{"formula": "LaLuScMg3", "sg": "I4/mmm", "xc": "PBEsol", "formation energy from the elements [eV atom⁻¹]": -0.03}
{"formula": "Zr2HfC2N", "sg": "P-3m1", "case": "with the lattice vectors of Zr2NbC2N", "xc": "r2SCAN", "out-of-plane (c-axis) ρλ product [10⁻¹⁶ Ω m²]": 22.04}
{"formula": "Sc3ZrCu2", "sg": "P4/mmm", "xc": "r2SCAN", "lattice parameter a [Å]": 3.227, "unit-cell edge length c [Å]": 11.07, "mass density [g/cm^3]": 5.086, "mean nearest-neighbour distance [Å]": 2.873, "average distance between Zr and its 12 nearest neighbours [Å]": 3.227}
{"formula": "ordered Na0.5Li0.5NiO2", "sg": "P-1", "xc": "optB86b-vdW", "remark": "doubtful: it includes the strain energy of another functional's geometry", "energy of mixing ΔE_mix (reference states: NaNiO2 and LiNiO2, both in space group P21/c) [meV atom⁻¹]": 17.33}
{"formula": "Sn3Se4", "sg": "Pbam", "case": "with the lattice vectors of Pb3Se4", "xc": "PET-MAD-S 1.6 (machine-learned potential)", "lowest ω_opt(Γ) (< 0 if imaginary) [1/cm]": 19.06}
{"formula": "wurtzite BeO", "case": "+5.4% shear deformation between [11-20] and [0001]", "xc": "DD-RSH-CAM", "calculated E_gap [eV]": 11.53, "measured": "unstrained BeO (P63mc): band gap 10.4 eV"}
{"formula": "BeZn2Te3", "sg": "P3m1", "case": "at p = 1 GPa", "xc": "r2SCAN", "static εr": 9.6}
{"formula": "RhAsS", "sg": "P213", "xc": "PBEsol", "lowest ω_opt(Γ) (< 0 if imaginary) [1/cm]": 142.1, "mean clamped-ion dielectric constant": 18.83, "zero-frequency electronic refractive index (directional average)": 4.339, "signed birefringence (nε − nω)": 0.000}
{"formula": "ordered Sn0.25Si0.125Ge0.625", "sg": "Cm", "case": "(001) biaxial strain, ε = +3%", "xc": "PBEsol", "remark": "without LO-TO splitting", "maximum zone-center phonon frequency (no LO-TO splitting) [1/cm]": 351}
{"formula": "ordered CdAl0.5In1.5O4", "sg": "R-3m", "xc": "PBEsol", "Voigt–Reuss–Hill shear modulus [GPa]": 51.77, "VRH Young's modulus [GPa]": 138.9, "highest zone-center phonon frequency of the computed cell [1/cm]": 611.8, "energy of mixing ΔE_mix (reference states: CdAl2O4 and CdIn2O4, both in space group Fd-3m) [meV atom⁻¹]": 27.38, "Poisson's ratio νH in the Hill approximation": 0.342, "polycrystalline longitudinal sound velocity [km/s]": 5.704}
{"formula": "ordered Sr0.5Ca0.5Mn2P2", "sg": "Cmmm", "xc": "PBEsol+SOC", "total magnetic moment per atom [μB/atom]": 0.48}
{"formula": "SnZrSe4", "sg": "I-4", "xc": "PET-OMat-S (machine-learned potential)", "c44 [GPa]": 7.82, "Poisson's ratio νH in the Hill approximation": 0.247, "polycrystalline longitudinal sound velocity [km/s]": 1.926, "transverse wave speed cT in a polycrystalline solid [km/s]": 1.116, "Debye temperature from elastic constants [K]": 113.0}
{"formula": "SrMgGa2Al", "sg": "I-4m2", "xc": "r2SCAN", "mean density of states in a window of roughly ±0.2 eV centred on EF [states/eV per atom]": 0.241, "unscreened plasma energy averaged over polarisation directions [eV]": 4.357, "Drude ħω_p (ab-plane component) [eV]": 4.837, "free-carrier plasma energy in the c direction [eV]": 3.188, "product of resistivity and electron mean free path, averaged over directions [10⁻¹⁶ Ω m²]": 22.07, "ρλ figure of merit for basal-plane transport [10⁻¹⁶ Ω m²]": 18.27}
{"formula": "ordered NaCd0.5Zn1.5Al0.5Ga0.5S4", "sg": "P1", "xc": "PBEsol", "effective mass of electrons [m_0]": 0.21}
{"formula": "ordered Cd0.5Hg0.25Zn0.25Se", "sg": "Cm", "case": "(001) biaxial strain, ε = +0.8%", "xc": "PET-OMat-S (machine-learned potential)", "strain energy Es [meV atom⁻¹]": 0.683, "mean in-plane stress σ∥ (positive = tensile) [GPa]": 0.475}
{"formula": "CuTaN2", "sg": "I41/amd", "xc": "r2SCAN", "atomic volume [Å³ per atom]": 11.0, "measured": "CuTaN2 (R-3m): volume 12.38 Å³/atom (293 K, diffraction)"}
{"formula": "ordered In0.25Al0.75P", "sg": "Amm2", "xc": "HISS", "calculated min. direct gap [eV]": 2.464}
{"formula": "rhombohedral LiNbO3", "sg": "R3c", "case": "uniaxial strain ∥ [0001]: -1.2%", "xc": "PBEsol+DMFT", "calculated E_gap [eV]": 4.83, "measured": "unstrained LiNbO3 (R3c): optical gap 3.72 eV (single crystal, nominally pure, congruent composition (Li-deficient), optical transmission edge)"}
{"formula": "antiferrodistortive SrTiO3", "case": "uniaxial strain ∥ [100]: -1%", "xc": "r²SCAN+D3(BJ)", "calculated min. direct gap [eV]": 2.319, "measured": "unstrained SrTiO3 (I4/mcm): band gap 3.2 eV (single crystal, 4.2 K, spectroscopic ellipsometry)"}
{"formula": "Au3Pd", "sg": "P63/mmc", "xc": "vdW-DF-cx", "mean density of states in a window of roughly ±0.2 eV centred on EF [states/eV per atom]": 0.306}
{"formula": "Ti2Ta", "sg": "Cmcm", "case": "with the lattice vectors of Ti2V", "xc": "r2SCAN", "mean density of states in a window of roughly ±0.2 eV centred on EF [states/eV per atom]": 0.995}
{"formula": "RbNa2Sc3S6", "sg": "Cm", "xc": "HSE12", "Debye temperature from elastic constants [K]": 361.4}
{"formula": "NaAsSe2", "sg": "R-3m", "xc": "PBEsol", "atomic volume [Å³ per atom]": 22.6, "measured": "NaAsSe2 (Pc): volume 25.47 Å³/atom (100 K, diffraction)"}
{"formula": "LuAuOS", "sg": "Cmme", "case": "on the lattice of LaAuOS", "xc": "RS-DDH", "calculated min. direct gap [eV]": 1.226}
{"formula": "Sc6InAgZn4", "sg": "I4/mmm", "xc": "r²SCAN+SOC", "calculated E_gap [eV]": 0.00}
{"formula": "ZnAgGaTe3", "sg": "Cm", "xc": "HLE16", "effective mass of electrons [m_0]": 0.14}
{"formula": "Zn3Cd2In2S8", "sg": "F222", "xc": "r²SCAN0", "calculated E_gap [eV]": 3.27}
{"formula": "NaAg3Br3I", "sg": "Cm", "xc": "r2SCAN", "atomic volume [Å³ per atom]": 32.7}
{"formula": "Ca2AlIn3O8", "sg": "Pm", "xc": "HSE06", "atomic volume [Å³ per atom]": 13.0}
{"formula": "rock-salt CdS", "case": "uniaxial strain ∥ [001]: +4.5%", "xc": "HSE06", "atomic volume [Å³ per atom]": 20.7, "measured": "unstrained CdS (F-43m): volume 24.81 Å³/atom (diffraction)"}
{"formula": "In2NP", "sg": "P3m1", "case": "(0001) biaxial strain, ε = -0.75%", "xc": "r2SCAN", "remark": "without LO-TO splitting", "maximum zone-center phonon frequency (no LO-TO splitting) [1/cm]": 541}
{"formula": "CsK2ScP2O8", "sg": "P-3m1", "xc": "SevenNet-l3i5 (machine-learned potential)", "lowest ω_opt(Γ) (< 0 if imaginary) [1/cm]": 45.14}